Computed values

| Crystal | Symmetry | System | Method | Computed lowest direct bandgap [eV] | experiment |
|---|---|---|---|---|---|
| CdHgS2 | R3m, rhombohedral | (0001)-plane biaxial strain: +1.2% | HSE06@PBE | 0.981 | - |
| CaHgCl4 | - | freestanding sheet | HSE06@PBE | 3.921 | - |
| InAlPSb | Pmm2 | on the lattice of GaAlPSb | PBE+D3(BJ) | 0.582 | - |
| RbBr | Pm-3m | -1% biaxial strain in the (001) plane | DFT (LDA) | 4.293 | unstrained RbBr (rock salt, Fm-3m): band gap 7.2 eV (mostly low-temperature values) |
| Zn2SeTe | P3m1, trigonal | (11-20) biaxial strain, ε_∥ = +1.5%, ε_⊥ = 0 | GLLB-SC | 0.792 | unstrained ZnSe0.5Te0.5 (alloy, F-43m): band gap 2.12 eV |
| aluminium tantalate | Cmc21, orthorhombic | pressure: 10 GPa | HSE06@PBE | 4.849 | - |
| GeSi3 | Pmn21, orthorhombic | - | HSE06@PBE | 1.204 | - |
| gallium(III) phosphide | F-43m, cubic | lattice fixed to that of GaAs | DFT-PBEsol | 0.497 | unstrained GaP (F-43m): smallest direct gap 2.78 eV (298 K, at zone centre) |
| CaPbZr2O6 | P4mm | - | DFT-PBEsol | 3.386 | - |
| Cu2InGaO4 | P2/m, monoclinic | - | DFT-r2SCAN | 1.109 | - |
| GeSiS4 | I-4 | - | PBE0@PBE | 4.354 | - |
| ScAl5N6 | C2/m, monoclinic | +1% strain applied along the [010] axis | DFT-PBEsol | 3.050 | - |
| cubic BTO | Pm-3m, cubic | - | HSEsol | 3.256 | band gap 3.41 eV (thermal gap from high-temperature equilibrium conductivity (above 600 C), conductivity minimum vs PO2) |
| sodium bismuth sulfide | I41/amd, tetragonal | +2.4% strain applied along the [100] axis | HSE06@PBE | 1.159 | NaBiS2 (alloy, Fm-3m): band gap 1.4 eV (nanostructure, optical absorption) |
| B3P2Sb | Imm2, orthorhombic | - | DFT-PBEsol | 0.731 | - |
| rhombohedral KNbO3 | R3m | - | GW (G0W0@PBE) | 4.578 | - |